Calculated properties

orthorhombic Ca2IrPdZn (Imm2, No. 44), (100) surface, 8.3 Å film
functional: optB88-vdW
remark: doubtful
mean density of states in a window of roughly ±0.2 eV centred on EF: 0.388 states/eV per atom

monoclinic ScW5 (C2/m, No. 12)
functional: PET-OMat-S (machine-learned potential)
E_form: 0.10 eV atom⁻¹

tetragonal ordered Ge0.75Si0.25 (I-42d, No. 122), neutral interstitial Si (Si_i), 64-atom cell, Ge-rich
functional: PET-MAD-S 1.6 (machine-learned potential)
energy of formation: 3.96 eV

CsCl-type uranium antimonide
functional: GGA-PBEsol
average volume per atom: 24.6 Å^3/atom
measured: USb (Fm-3m): volume 29.85 Å³/atom (diffraction)

orthorhombic molybdenum tribromide (MoBr3) (Pmmn, No. 59), neutral vacant Br site (VBr) (site 3 of 4), 32-atom cell
functional: rVV10
net magnetic moment of the simulation cell (spin only): 1 Bohr magnetons
highest spin moment of any atom: 1.858 Bohr magnetons

orthorhombic Hf2ZrNbN4 (Pmm2, No. 25)
functional: r²SCAN
mean density of states in a window of roughly ±0.4 eV centred on EF: 0.317 states/eV per atom

α-lithium antimonide
functional: r²SCAN
lattice parameter a: 4.677 Å
c-axis length: 8.324 Å
measured: a = 4.71, c = 8.326 Å (α, Na3As type, high-temperature phase, above 923 K)

monoclinic La4B2N5 (C2/m, No. 12), neutral interstitial N (N_i), 33-atom cell
functional: rSCAN
mean density of states in a window of roughly ±0.4 eV centred on EF: 0.112 states/eV per atom

monoclinic Ag2Te2S (C2/m, No. 12), (010) surface, 4.2 Å film
functional: GGA-PBEsol
E_surf: 0.30 J m-2

monoclinic Tl2ReBr6 (C2/m, No. 12), two-dimensional (2D) nanosheet, 1 layer
functional: DFT-LDA
remark: not the ground state
electron affinity: 5.19 eV

ferrous pyrophosphate (Fe2P2O7), film with its surfaces parallel to the (010) planes, about 12 Å thick, with Sn for the outermost Fe
functional: HISS
remark: doubtful
electron affinity: 1.87 eV

Y4Al5Zn (Amm2)
functional: r²SCAN
average volume per atom: 22.3 Å^3/atom

clinohedrite (CaH2ZnSiO5)
functional: GW (G₀W₀@HSE06)
computed largest eigenvalue gap in the neighborhood of the Fermi level: 6.862 eV
computed E_gap (HOMO-LUMO): 6.862 eV

In4AlAs4Sb (I-4m2), Ga substituting for Al, 1 in 5
functional: HSE
remark: doubtful: it includes the strain energy of another functional's geometry
substitution energy E_sub: 0.37 eV

V2Nb3Ta2C7 (R3m)
functional: GGA-PBEsol
mean density of states in a window of roughly ±0.4 eV centred on EF: 0.411 states/eV per atom

triclinic Ba4Zn4P2BiSbO2 (P1, No. 1)
functional: r²SCAN
hole effective mass mh* harmonically averaged over directions: 0.246 m_e
ΔH_mix relative to Ba2Zn2PSbO (Cm) and Ba2Zn2PBiO (Cm): 0.368 meV atom⁻¹

tetragonal Hf5CN4 (I4/mmm, No. 139)
functional: PET-OMAD-S (machine-learned potential)
c44: 129.0 GPa
ν_VRH: 0.239
longitudinal wave speed cL in a polycrystal: 5.884 km/s
transverse sound velocity vt of the polycrystalline aggregate: 3.445 km/s
θD from the mean sound velocity: 503.3 K

Ca3Ag3As2Sb (P31m)
functional: r²SCAN
lattice parameter a: 7.320 Å
c-axis length: 4.354 Å

triclinic Pd4NiPt (P1, No. 1)
functional: GGA-PBEsol
crystal density: 13.32 g/cm³
mean nearest-neighbour distance: 2.643 Å
mean Ni–neighbor distance (11 nearest neighbors): 2.664 Å
mean Pt–neighbor distance (11 nearest neighbors): 2.690 Å

cubic Na2LiRhH6 (Fm-3m, No. 225), (110) surface, 7.6 Å film
functional: HSEsol
computed lowest direct bandgap: 3.773 eV

AlSnS2 (I4/mcm), (100) surface, 11.7 Å film
functional: r²SCAN
mean nearest-neighbour distance: 2.398 Å
height difference between the highest and lowest nuclei in the film: 9.953 Å
separation of the closest pair of atoms: 2.272 Å

monoclinic Y3Sc5N8 (C2/m, No. 12), neutral Cu interstitial defect (Cu_i), 32-atom cell, from the pure elements
functional: SG4
remark: doubtful: it includes the strain energy of another functional's geometry
energy of formation: 4.01 eV

Mo2Se3Te (Pm), neutral Se-on-Te antisite, 24-atom cell, from the pure elements
functional: PET-MAD-S 1.6 (machine-learned potential)
remark: doubtful: it includes the strain energy of another functional's geometry
energy of formation: -0.39 eV

monoclinic ordered InAs0.5Sb0.5 (Pm, No. 6), neutral vacant In site (VIn) (site 3 of 6), 24-atom cell
functional: HSE
computed E_gap (HOMO-LUMO): 0.000 eV

CdZnSiO4 (Cm), Au substituting for Zn (3-fold site), 1 in 4
functional: AM05
net magnetic moment of the simulation cell (spin only): 0.919 Bohr magnetons
highest spin moment of any atom: 0.360 Bohr magnetons

orthorhombic CaZn2AlSn (F222, No. 22)
functional: r²SCAN
crystal density: 5.064 g/cm³
mean nearest-neighbour distance: 2.690 Å
mean Al–neighbor distance (8 nearest neighbors): 2.853 Å
mean Sn–neighbor distance (8 nearest neighbors): 2.853 Å

MoNi5 (F-43m), Re substituting for Mo, 1 in 4
functional: PBEsol+SOC
mean density of states in a window of roughly ±0.4 eV centred on EF: 1.074 states/eV per atom

Mg2Zn2S3Te (Cm)
functional: PET-MAD-S 1.6 (machine-learned potential)
E_form: -1.15 eV atom⁻¹

tetragonal CeRh2B2C (I4/mmm, No. 139)
functional: r²SCAN
remark: doubtful: the average over energy may be far from the value at the Fermi level itself, and can even change the other way
mean density of states in a window of roughly ±0.2 eV centred on EF: 0.752 states/eV per atom

trigonal Ga5AlN5As (P3, No. 143), In substituting for Ga (InGa) (site 3 of 3), 6.67% In
functional: TASK
E_onset (α = 10 μm⁻¹): 4.052 eV
reflectivity at 589 nm: 18.06 %
index of refraction n for 589 nm light: 2.478
extinction coefficient at 589 nm: 0.000
index of refraction n for 193 nm light: 2.657
extinction coefficient at 193 nm: 1.233

monoclinic ordered Ga2.5Al0.5N2As (Cm, No. 8), neutral vacant Ga site (VGa) (site 5 of 5), 36-atom cell, from the pure elements
functional: r2SCAN+rVV10
energy of formation: 3.47 eV

cubic BaFeO3 (Pm-3m, No. 221), Y substituting for Ba (YBa), 1 in 7
functional: r²SCAN
remark: doubtful: it includes the strain energy of another functional's geometry
substitution energy E_sub: -2.59 eV